Computed values

When a substitutional tellurium impurity at the chlorine site (TeCl) in LuWO<sub>4</sub>Cl (No. 2) (site fraction 1/4) is calculated with HSE06 (remark: doubtful), the calculated largest gap near E<sub>F</sub> is 1.757 eV.
When a substitutional tantalum impurity at the hafnium site (Ta<sub>Hf</sub>) (site 1 of 3) in Hf<sub>3</sub>VS<sub>8</sub> (No. 10) (site fraction 1/6) is calculated with TM, the density of electronic states g(E) within roughly 0.4 eV on either side of the Fermi level is 0.339 states/eV per atom, the spin polarisation near the Fermi level is 57.64 %, the cell spin magnetic moment is 2.353 Bohr magnetons and the largest local magnetic moment (spin contribution) is 1.223 Bohr magnetons.
When a substitutional zinc impurity at the aluminum site (ZnAl) (site 4 of 6) in Al<sub>3</sub>As<sub>2</sub>Sb (No. 1) (site fraction 1/12) is calculated with SCAN+rVV10 (remark: doubtful: it includes the strain energy of another functional's geometry), the ΔE<sub>sub</sub> is 0.97 eV.
When Ta5Co (Cmmm) is calculated with r2SCAN, the average volume per atom is 16.7 Å3/atom.
When the (100) surface of Nb3Al2 (P4/mbm) (7.0 Å film) is calculated with HSE12s, the density of electronic states g(E) within roughly 0.2 eV on either side of the Fermi level is 0.688 states/eV per atom.
When a substitutional barium impurity at the strontium site (BaSr) in Sr<sub>2</sub>PdCuAs<sub>2</sub> (No. 187) (site fraction 1/8) is calculated with r2SCAN, the unit-cell edge length a is 4.273 Å, the lattice constant c is 8.895 Å, the mean dopant-site bond length (CN = 12) is 3.357 Å and the change in average atomic volume is 1.513 %.
We ran r2SCAN on a neutral arsenic interstitial (As<sub>i</sub>) in ordered In<sub>0.125</sub>Ga<sub>0.875</sub>P<sub>0.875</sub>As<sub>0.125</sub> (No. 8) (supercell of 32 atoms) and found that its cell spin magnetic moment is 1 Bohr magnetons and its largest local magnetic moment (spin contribution) is 0.139 Bohr magnetons.
We ran MACE-MPA-0+D3(BJ) (machine-learned potential) on a substitutional carbon impurity at the nitrogen site (CN) (site 5 of 8) in YSc<sub>4</sub>In<sub>3</sub>N<sub>8</sub> (No. 6) (site fraction 1/16) and found that its ΔE<sub>sub</sub> is 2.68 eV.
When Y<sub>2</sub>Co<sub>2</sub>IrRh (No. 12) is calculated with PBEsol (remark: not the ground state), the average distance between Ir and its 6 nearest neighbours is 2.585 Å and the average distance between Co and its 6 nearest neighbours is 2.538 Å.
We ran PBEsol on a NiSe(0001) slab (No. 176) (t<sub>film</sub> = 7.5 Å) and found that its surface energy per unit area is 0.36 J/m^2.
When a TiVRhGa(110) slab (No. 216) (t<sub>film</sub> = 6.5 Å) is calculated with r2SCAN+D3(BJ)-ATM, the E<sub>vac</sub> − E<sub>F</sub> is 4.43 eV.
When a substitutional fluorine impurity at the sulfur site (FS) (next to 2 Hf and 1 Zr) in a sheet of ordered Hf<sub>0.5</sub>Zr<sub>0.5</sub>SSe (site fraction 1/12) is calculated with HSE06 (remark: doubtful: the k-mesh, or the interpolation on it, may be too coarse), the calculated largest gap near E<sub>F</sub> is 1.541 eV.
When a neutral Fe-on-Ni antisite in FeNi2 (P-3m1) (27-atom cell) is calculated with OFR2, the density of electronic states g(E) within roughly 0.4 eV on either side of the Fermi level is 0.970 states/eV per atom, the spin polarisation near the Fermi level is -56.62 %, the cell spin magnetic moment is 36.88 Bohr magnetons and the largest local magnetic moment (spin contribution) is 2.813 Bohr magnetons.
When a neutral Ag vacancy in LaPd4Ag2 (I4/mmm) (28-atom cell, from the pure elements) is calculated with PBEsol, the ΔE<sub>f</sub> is 1.64 eV.
When a (010) film of Hf<sub>3</sub>Pt<sub>2</sub>PdZnIn<sub>2</sub> (~13 Å slab cut parallel to {10-10} of the hexagonal parent structure, with Cd occupying the outermost In sites) is calculated with r2SCAN, the E<sub>vac</sub> − E<sub>F</sub> is 4.23 eV.
When a neutral nitrogen interstitial (N<sub>i</sub>) in In<sub>2</sub>GaAl<sub>3</sub>N<sub>6</sub> (No. 6) (24-atom supercell, elemental reference states) is calculated with r2SCAN, the ΔE<sub>f</sub> is 3.59 eV.
When WAs<sub>2</sub> (No. 12) is calculated with PBEsol, the formation energy per atom is -0.12 eV per atom.
When As substituting for Sb in YGa2Sb (P4/mmm) (1 in 8) is calculated with HSE06, the ΔE<sub>sub</sub> is -0.10 eV.
When a (11-20) film of Co<sub>2</sub>Ni<sub>7</sub> (thickness ≈ 8 Å, indexed as {211} in the underlying cubic cell, Fe substituted for the outermost Ni) is calculated with HSE06, the E<sub>vac</sub> − E<sub>F</sub> is 4.06 eV.
We ran HSE06 on a neutral Cs-on-K antisite in CsK2Au3Sb2 (R-3m) (32-atom cell, from the pure elements) (remark: doubtful: it includes the strain energy of another functional's geometry) and found that its ΔE<sub>f</sub> is 0.18 eV.
When a substitutional zirconium impurity at the chromium site (ZrCr) in cubic Laves phase TaCr<sub>2</sub> (site fraction 1/16) is calculated with r2SCAN+rVV10, the ΔE<sub>sub</sub> is 1.44 eV.
When LaAuGa<sub>2</sub>Al<sub>4</sub> (No. 123) is calculated with PBEsol, the elastic stiffness constant C<sub>33</sub> is 145.7 GPa, the elastic stiffness constant C<sub>44</sub> is 61.99 GPa and the Poisson's ratio ν<sub>H</sub> in the Hill approximation is 0.297.
When La<sub>3</sub>Rh<sub>2</sub>CuIn<sub>3</sub> (No. 189) is calculated with r2SCAN, the density of electronic states g(E) within roughly 0.2 eV on either side of the Fermi level is 0.680 states/eV per atom.
In the lab, BaLa2ZnO5 (I4/mcm) shows an optical gap of 4.7 eV (roughly, from a Tauc plot for an indirect gap, at an unstated temperature, by diffuse reflectance, on a powder). We ran HSE06 on a substitutional gallium impurity at the zinc site (GaZn) in BaLa<sub>2</sub>ZnO<sub>5</sub> (No. 140) (site fraction 1/4) (remark: doubtful: the run may have ended in a false, metastable or unconverged electronic or spin state) and found that its calculated largest gap near E<sub>F</sub> is 4.474 eV.